{"compound": "La3KGeS3", "space_group": "R3m, no. 160", "method": "HSE", "theoretical least direct gap [eV]": 0.30}
{"compound": "CsTeO2F", "space_group": "Cm, no. 8", "method": "r2SCANh", "theoretical least direct gap [eV]": 3.44, "density [g/cm³]": 4.88}
{"compound": "In2ZnTe4", "space_group": "Fd-3m, no. 227", "method": "HSE06+D3", "theoretical least direct gap [eV]": 0.85, "density [g/cm³]": 6.43, "energy above competing phases [meV/atom]": 83, "measured": "In2ZnTe4 (I-4): smallest direct gap = 1.87 eV (reflectivity); In2ZnTe4 (defect chalcopyrite, I-4): density = 5.83 g/cm³"}
{"compound": "NbScBa2O6", "space_group": "R-3m, no. 166", "method": "HSE", "theoretical least direct gap [eV]": 3.78}
{"compound": "EuZrB2O6", "space_group": "P21/m, no. 11", "method": "r²SCAN", "theoretical least direct gap [eV]": 0.26}
{"compound": "NiMnO5S", "space_group": "C2/m, no. 12", "method": "r²SCAN", "theoretical least direct gap [eV]": 0.74}
{"compound": "Be2YKF8", "space_group": "I-4m2, no. 119", "method": "HSE", "theoretical least direct gap [eV]": 10.12, "density [g/cm³]": 3.20, "energy above competing phases [meV/atom]": 61}
{"compound": "CsGeBi", "space_group": "P63mc, no. 186", "method": "HSE", "theoretical least direct gap [eV]": 0.31}
{"compound": "V2Nb2O7F5", "space_group": "P1, no. 1", "method": "r2SCAN+rVV10", "theoretical least direct gap [eV]": 0.59}
{"compound": "InAgS2", "space_group": "P3m1, no. 156", "method": "r2SCAN+rVV10", "theoretical least direct gap [eV]": 1.49, "measured": "InAgS2 (chalcopyrite, I-42d): band gap = 1.9 eV (298 K, low-temperature form)"}
{"compound": "CrLa2O2Cl4", "space_group": "P-1, no. 2", "method": "r2SCAN+U", "theoretical least direct gap [eV]": 2.13}
{"compound": "ScMnLi2O4", "space_group": "P-1, no. 2", "method": "r²SCAN", "theoretical least direct gap [eV]": 1.27}
{"compound": "zinc-blende AlP", "space_group": "F-43m", "method": "HSE", "theoretical least direct gap [eV]": 4.16, "measured": "smallest direct gap = 3.6 eV (298 K, at zone centre)"}
{"compound": "AuNa2Sb", "space_group": "Cmcm, no. 63", "method": "r²SCAN", "theoretical least direct gap [eV]": 0.59}
{"compound": "Li5BiI4", "space_group": "P21/m", "method": "HSE", "theoretical least direct gap [eV]": 1.02}
{"compound": "PbSe", "space_group": "I4/m", "method": "r²SCAN", "theoretical least direct gap [eV]": 1.62, "measured": "PbSe (rocksalt, Fm-3m): smallest direct gap = 0.29 eV (300 K, direct)"}
{"compound": "Hg2MoP2S2", "space_group": "P3m1, no. 156", "method": "r²SCAN", "theoretical least direct gap [eV]": 0.15}
{"compound": "CoMnB4", "space_group": "Pmn21, no. 31", "method": "HSE", "theoretical least direct gap [eV]": 1.68}
{"compound": "Cs2CoMn2Te4", "space_group": "P4222", "method": "r2SCAN+rVV10", "theoretical least direct gap [eV]": 0.74}
{"compound": "WMnO4", "space_group": "Cmcm, no. 63", "method": "r2SCAN+U", "theoretical least direct gap [eV]": 3.76}
{"compound": "cubic perovskite RbPbCl3", "space_group": "Pm-3m", "method": "HSE", "theoretical least direct gap [eV]": 2.83, "density [g/cm³]": 3.61, "energy above competing phases [meV/atom]": 40}
{"compound": "As", "space_group": "R-3m", "method": "r²SCAN", "theoretical least direct gap [eV]": 1.29, "measured": "As (black arsenic, Cmce): band gap = 0.3 eV (direct, bulk)"}
{"compound": "Zr3Lu2O9", "space_group": "P1, no. 1", "method": "HSE", "theoretical least direct gap [eV]": 5.79}
{"compound": "Ba2InSbO6", "space_group": "Fm-3m", "method": "HSE", "theoretical least direct gap [eV]": 2.62}
{"compound": "Bi2AuCs5", "space_group": "I4/mcm, no. 140", "method": "HSE", "theoretical least direct gap [eV]": 1.10}
{"compound": "BaZn2As2", "space_group": "P-3m1", "method": "HSE", "theoretical least direct gap [eV]": 1.09}
{"compound": "CdHg2F6", "space_group": "P-62m, no. 189", "method": "HSE", "theoretical least direct gap [eV]": 3.31}
{"compound": "InO2H", "space_group": "Pmn21, no. 31", "method": "HSE", "theoretical least direct gap [eV]": 3.60, "measured": "optical gap = 3.7 eV (at an unstated temperature, by diffuse reflectance, on a powder)"}
{"compound": "AuCuRb2Br6", "space_group": "C2/m, no. 12", "method": "HSEsol", "theoretical least direct gap [eV]": 1.39, "theoretical band gap with spin-orbit coupling [eV]": 1.35, "density [g/cm³]": 4.77, "energy above competing phases [meV/atom]": 4}
{"compound": "PtBiS", "space_group": "C2/c, no. 15", "method": "HSE", "theoretical least direct gap [eV]": 0.95}
{"compound": "PdKF3", "space_group": "Pm-3m, no. 221", "method": "HSE", "theoretical least direct gap [eV]": 4.04, "density [g/cm³]": 4.25, "measured": "PdKF3 (orthorhombic, GdFeO3 type, Pnma): density = 4.4 g/cm³ (calculated from X-ray cell)"}
{"compound": "CuZn2GaTe4", "space_group": "Pmn21", "method": "HSE", "theoretical least direct gap [eV]": 1.82}